[DFT (r2SCAN)] Fe₂Ni (space group C2/m) (remark: metallic, and in good metals electrons carry most of the heat): ratio of bulk to shear moduli (K/G) = 3.57, compressional wave velocity = 5.55 km s⁻¹, transverse elastic wave velocity v_t = 2.50 km s⁻¹, Debye-averaged speed of sound = 2.82 km s⁻¹, θ_D = 373 K, theoretical minimum κ_L = 1.2 W m⁻¹ K⁻¹; vs measured: Fe2Ni (alloy, Fm-3m): Debye temperature 372.7 K (from elastic constants, from ultrasonic elastic constants at 298 K)
[DFT (r2SCAN)] Nb₆MnAs₂ (space group P6̄2m) (remark: metallic, and in good metals electrons carry most of the heat): ratio of bulk to shear moduli (K/G) = 2.16, compressional wave velocity = 5.90 km s⁻¹, transverse elastic wave velocity v_t = 3.16 km s⁻¹, Debye-averaged speed of sound = 3.52 km s⁻¹, θ_D = 411 K, theoretical minimum κ_L = 1.0 W m⁻¹ K⁻¹
[DFT (r2SCAN)] CsCaCuH₄ (space group P2₁/m): ratio of bulk to shear moduli (K/G) = 1.88, compressional wave velocity = 3.45 km s⁻¹, transverse elastic wave velocity v_t = 1.92 km s⁻¹, Debye-averaged speed of sound = 2.14 km s⁻¹, θ_D = 251 K, theoretical minimum κ_L = 0.63 W m⁻¹ K⁻¹
[DFT (r2SCAN)] ZrTi₂Co₃ (space group P4/mmm) (remark: metallic, and in good metals electrons carry most of the heat): ratio of bulk to shear moduli (K/G) = 1.98, compressional wave velocity = 5.95 km s⁻¹, transverse elastic wave velocity v_t = 3.27 km s⁻¹, Debye-averaged speed of sound = 3.64 km s⁻¹, θ_D = 447 K, theoretical minimum κ_L = 1.2 W m⁻¹ K⁻¹
[DFT (r2SCAN)] ytterbium fluoride selenite (Yb(SeO₃)F) (space group P2₁/c): ratio of bulk to shear moduli (K/G) = 1.48, compressional wave velocity = 4.48 km s⁻¹, transverse elastic wave velocity v_t = 2.67 km s⁻¹, Debye-averaged speed of sound = 2.96 km s⁻¹, θ_D = 373 K, theoretical minimum κ_L = 0.98 W m⁻¹ K⁻¹
[DFT (r2SCAN)] Ti₂TaC₃ (space group Pnma) (remark: metallic, and in good metals electrons carry most of the heat): ratio of bulk to shear moduli (K/G) = 1.31, compressional wave velocity = 8.42 km s⁻¹, transverse elastic wave velocity v_t = 5.18 km s⁻¹, Debye-averaged speed of sound = 5.71 km s⁻¹, θ_D = 777 K, theoretical minimum κ_L = 2.2 W m⁻¹ K⁻¹
[DFT (r2SCAN)] bct elemental tin (space group I4/mmm) (remark: metallic, and in good metals electrons carry most of the heat): ratio of bulk to shear moduli (K/G) = 4.50, compressional wave velocity = 3.00 km s⁻¹, transverse elastic wave velocity v_t = 1.24 km s⁻¹, Debye-averaged speed of sound = 1.41 km s⁻¹, θ_D = 139 K, theoretical minimum κ_L = 0.34 W m⁻¹ K⁻¹; vs measured: Sn (I41/amd): transverse speed of sound 1670 m/s (298 K, rolled); Sn (metallic, I41/amd): Debye temperature 200 K; Sn (phase not stated): longitudinal speed of sound 3.32 km/s (bulk (plate) velocity)
[DFT (r2SCAN)] LuPtAl (space group Pnma) (remark: metallic, and in good metals electrons carry most of the heat): ratio of bulk to shear moduli (K/G) = 2.98, compressional wave velocity = 4.01 km s⁻¹, transverse elastic wave velocity v_t = 1.93 km s⁻¹, Debye-averaged speed of sound = 2.17 km s⁻¹, θ_D = 243 K, theoretical minimum κ_L = 0.62 W m⁻¹ K⁻¹
[r²SCAN+U] MnOF (space group P4₁2₁2): ratio of bulk to shear moduli (K/G) = 2.50, compressional wave velocity = 7.50 km s⁻¹, transverse elastic wave velocity v_t = 3.83 km s⁻¹, Debye-averaged speed of sound = 4.29 km s⁻¹, θ_D = 578 K, theoretical minimum κ_L = 1.7 W m⁻¹ K⁻¹
[r²SCAN+rVV10] Ca₄Sb₂Te (space group I4̄2d): ratio of bulk to shear moduli (K/G) = 1.59, compressional wave velocity = 4.31 km s⁻¹, transverse elastic wave velocity v_t = 2.52 km s⁻¹, Debye-averaged speed of sound = 2.80 km s⁻¹, θ_D = 268 K, theoretical minimum κ_L = 0.54 W m⁻¹ K⁻¹
[DFT (r2SCAN)] Ni2SnBi (space group Pmmn) (remark: metallic, and in good metals electrons carry most of the heat): ratio of bulk to shear moduli (K/G) = 2.21, compressional wave velocity = 4.20 km s⁻¹, transverse elastic wave velocity v_t = 2.23 km s⁻¹, Debye-averaged speed of sound = 2.49 km s⁻¹, θ_D = 283 K, theoretical minimum κ_L = 0.70 W m⁻¹ K⁻¹
[r²SCAN+rVV10] Sr₃BiP (space group Pm3̄m): ratio of bulk to shear moduli (K/G) = 1.37, compressional wave velocity = 3.89 km s⁻¹, transverse elastic wave velocity v_t = 2.37 km s⁻¹, Debye-averaged speed of sound = 2.61 km s⁻¹, θ_D = 232 K, theoretical minimum κ_L = 0.43 W m⁻¹ K⁻¹